AlSb (aluminum antimonide) / DFT (PBEsol) / VRH Poisson's ratio 0.271 / theoretical Vickers hardness (H_v, empirical model) 4.407 GPa / longitudinal sound velocity v_l (polycrystalline) 4.684 km/s / S-wave velocity of the polycrystalline material 2.625 km/s / Debye temperature derived from elastic moduli 282.6 K [observed: Poisson's ratio 0.268 (isotropic average of measured elastic constants), Knoop hardness 4 GPa, longitudinal speed of sound 4.85 km/s (298 K), transverse speed of sound 2.84 km/s, Debye temperature 292 K (referred to 0 K)]